First-principles data

With HSE, we obtain for a nanosheet of HfSe$_{2}$ a calculated smallest direct gap of 2.297 eV.

Measurements on unstrained BaTiO3 (Pm-3m) find a band gap of 3.41 eV (thermal gap from high-temperature equilibrium conductivity (above 600 C), conductivity minimum vs PO2). With GW (G0W0@PBE), we obtain for cubic BaTiO$_{3}$ (space group Pm$\bar{3}$m, no. 221) (-2% (001) biaxial strain) a calculated smallest direct gap of 3.132 eV.

Calculations on Zn$_{2}$In$_{2}$O$_{5}$ (space group P6$_{3}$/mmc, no. 194) with PBE0@PBE yield a calculated smallest direct gap of 3.246 eV.

Calculations on cubic KBH$_{4}$ (space group F$\bar{4}$3m, no. 216) (+2% axial strain along [110] at fixed cross-section) with GW (G0W0@PBE) yield a calculated smallest direct gap of 9.522 eV.

With HSE, we obtain for PbSnO$_{2}$ (space group Cmc2$_{1}$, no. 36) (under 3 GPa) a calculated smallest direct gap of 2.199 eV.

With HSE06@PBE, we obtain for Al$_{4}$Te$_{2}$SeS (space group Pm, no. 6) a calculated smallest direct gap of 2.165 eV.

With HSE06@PBE, we obtain for Ge3SiO8 (space group C2/m) a calculated smallest direct gap of 4.289 eV.

With revPBE, we obtain for cubic perovskite RbPbCl$_{3}$ (space group Pm$\bar{3}$m, no. 221) a calculated smallest direct gap of 2.205 eV.

Calculations on InB$_{5}$N$_{3}$P$_{3}$ (space group Amm2, no. 38) with r2SCAN+D3(BJ) yield a calculated smallest direct gap of 0.659 eV.

Experiment gives Zn0.8Mg0.2O (alloy, Fm-3m) a smallest direct gap of 4.73 eV (film, abstract says band gap). Calculations on MgZn4O5 (space group P3m1) (+3% uniaxial strain along [1-100]) with r²SCAN yield a calculated smallest direct gap of 1.349 eV.

Calculations on Cs2PbGeI6 (space group Fm-3m) (+2% biaxial strain in the (001) plane) with HSE06@PBE yield a calculated smallest direct gap of 1.248 eV.

Calculations on a sheet of BiSBr with PW91 yield a calculated smallest direct gap of 1.929 eV.

Calculations on ZnSiN$_{2}$ (space group R3m, no. 160) with PBE0 yield a calculated smallest direct gap of 2.566 eV.

With HSE06@PBE, we obtain for SnSi5Ge6 (space group P-4m2) a calculated smallest direct gap of 0.855 eV.

With HSE06@PBE, we obtain for Cs$_{2}$Au$_{2}$I$_{3}$Cl$_{3}$ (space group Fmm2, no. 42) a calculated smallest direct gap of 1.007 eV.

Calculations on cubic SrZrO$_{3}$ with GW (G0W0@LDA) yield a calculated smallest direct gap of 5.521 eV.

With DFT-LDA, we obtain for LiCuH$_{2}$ (space group R$\bar{3}$m, no. 166) (initial structure: R$\bar{3}$m) a calculated smallest direct gap of 0.674 eV.

Experimentally, ZnO (wurtzite, P63mc) has a band gap of 3.37 eV (bulk). Calculations on ZnO (space group P4$_{2}$/mnm, no. 136) with HSE06@PBE yield a calculated smallest direct gap of 2.572 eV.

With optB88-vdW, we obtain for alpha-Hg2MoO4 (space group C2/c) (+1.6% uniaxial strain along [001]) a calculated smallest direct gap of 1.708 eV.

Calculations on a nanosheet of BiSbTe$_{3}$ with GGA-PBEsol yield a calculated smallest direct gap of 1.041 eV.

As measured, unstrained ZnS (8H, P63mc) has a band gap of 3.83 eV. With GGA-PBEsol, we obtain for 8H-ZnS (space group P63mc) (+1% biaxial strain in the (0001) plane) a calculated smallest direct gap of 2.011 eV.

When unstrained Ga0.25Al0.75As (alloy, F-43m) is measured, the smallest direct gap is 2.42 eV (300 K, Schottky barrier photoresponse). With HSE, we obtain for Al3GaAs4 (space group P-43m) (-0.75% biaxial strain in the (111) plane) a calculated smallest direct gap of 2.007 eV.

Experimentally, unstrained LiGaS2 (orthorhombic Pna21) has a band gap of 4.15 eV (single crystal, optical absorption). With HSE, we obtain for LiGaS$_{2}$ (space group P$\bar{3}$m1, no. 164) (+3% biaxial strain parallel to (0001), zero out-of-plane strain) a calculated smallest direct gap of 2.928 eV.

With GW (G0W0@PBEsol), we obtain for ZrS2 (space group P-3m1) (-1% biaxial strain in the (0001) plane) a calculated smallest direct gap of 2.261 eV.

Experimentally, SnS2 (CdI2 type (C6), P-3m1) has a smallest direct gap of 2.88 eV (direct transition, optical absorption). With rSCAN, we obtain for SnS$_{2}$ (space group Fd$\bar{3}$m, no. 227) a calculated smallest direct gap of 1.544 eV.

In the lab, SiO2 (P42/mnm) shows an optical gap of 8.75 eV (single crystal, 290 K, optical absorption threshold). Calculations on orthorhombic tridymite (SiO$_{2}$) (space group C222$_{1}$, no. 20) with HSEsol yield a calculated smallest direct gap of 7.414 eV.

With revPBE, we obtain for BiSeCl (space group Pnma, no. 62) a calculated smallest direct gap of 1.793 eV.

As measured, BN (hexagonal layered, P63/mmc) has a smallest direct gap of 6.36 eV (film, 300 K, photocurrent excitation spectroscopy). Calculations on h-BN (space group P6$_{3}$/mmc, no. 194) with GW (G0W0@PBE) yield a calculated smallest direct gap of 5.146 eV.

Calculations on InGa$_{2}$As$_{2}$Sb (space group I$\bar{4}$m2, no. 119) with HSE yield a calculated smallest direct gap of 0.530 eV.

Calculations on Ag$_{2}$TaNbO$_{6}$ (space group R$\bar{3}$, no. 148) with HSE06@PBE yield a calculated smallest direct gap of 3.651 eV.

Measurements on GaAl3O6 (alloy, R-3c) find a band gap of 7.88 eV (film, XPS energy-loss onset). Calculations on GaAl3O6 (space group Cm) with GGA-PBE yield a calculated smallest direct gap of 4.166 eV.

With HSE06@PBE, we obtain for NaLaZr$_{2}$O$_{6}$ (space group P4/mmm, no. 123) (under 2 GPa) a calculated smallest direct gap of 5.252 eV.